formula & space group & system & method & result & observed \\
\hline
BaNi2Sb2 & C2/m, #12 & - & r2SCAN+rVV10 & volume per atom 22.7 Å³ per atom & - \\
half-Heusler TiRhSb & - & - & r²SCAN & total magnetic moment per atom 0.00 μB/atom & - \\
Rb2CrCl4 & Cmce, #64 & - & PBE & volume per atom 30.2 Å³ per atom & Rb2CrCl4 (I4/mmm): volume = 29.78 Å³/atom (diffraction) \\
WIrB6 & P3m1 & no spin & r²SCAN & volume per atom 8.7 Å³ per atom & - \\